DFT results

Formula  Symmetry  experiment  Method  Volume [Å3/atom]
Na$_2$PdAs$_2$  Cmcm, no. 63  -  PBE  23.4
ordered PbTe$_{0.25}$Se$_{0.75}$  Pm$\bar{3}$m, no. 221  -  GFN1-xTB (tight binding)  27.2
PTaC$_2$  R3m, no. 160  -  PBEsol  11.5
KRbCu$_2$Cl$_3$Br$_3$  Cm, no. 8  -  PET-OMat-S (machine-learned potential)  28.6
Ta$_2$NbC$_3$  C2/m, no. 12  -  r2SCAN  11.2
ordered Cs$_{0.5}$Na$_{0.5}$Cl  R$\bar{3}$m, no. 166  -  PET-MAD-S 1.6 (machine-learned potential)  30.7
CoNi  R$\bar{3}$m, no. 166  -  PBEsol  10.3
TeSe  P4/mmm, no. 123  -  PBEsol  26.4
Nb$_2$Mo$_3$  C2/m, no. 12  -  r2SCAN  16.5
Ba$_2$CaNSb  P4/mmm, no. 123  -  PBE  30.5
HfTaZr$_6$Si$_8$  Pm, no. 6  -  MACE-MPA-0 (machine-learned potential)  17.2
Ge$_2$Si  C2/c, no. 15  -  PBEsol  21.9
cubic SrHfO3  Pm-3m  -  MACE-MPA-0 (machine-learned potential)  14.2
Sn$_3$Ge$_3$P$_2$N$_6$  P$\bar{6}$, no. 174  -  PBEsol  17.4
delta′-dititanium nitride  I4$_1$/amd, no. 141  volume = 12.58 Å³/atom (diffraction)  PBEsol  12.4
ordered Hf$_{0.75}$Zr$_{0.25}$N  Cm, no. 8  -  SevenNet-l3i5 (machine-learned potential)  11.8
zirconium silicon sulfide (ZrSiS)  P4/nmm, no. 129  volume = 16.95 Å³/atom (diffraction)  PET-MAD-S 1.6 (machine-learned potential)  17.1
Zn$_3$SeTe$_2$  C222, no. 21  -  PET-MAD-S 1.6 (machine-learned potential)  26.5
C49 hafnium digermanide  -  volume = 18.03 Å³/atom (diffraction)  PBEsol  17.5
CdZnSeS  I2$_1$2$_1$2$_1$, no. 24  -  Stillinger-Weber (force field)  23.7
LiNiO2  I41/amd  -  PET-MAD-S 1.6 (machine-learned potential)  8.0
TaPb$_2$SiGe$_4$  P$\bar{4}$2m, no. 111  -  PBE  28.1
WMoTe4  Cm  -  SevenNet-0+D3(BJ) (machine-learned potential)  24.4
YScInN$_3$  P3m1, no. 156  -  PET-OMAD-S+D3(BJ) (machine-learned potential)  12.3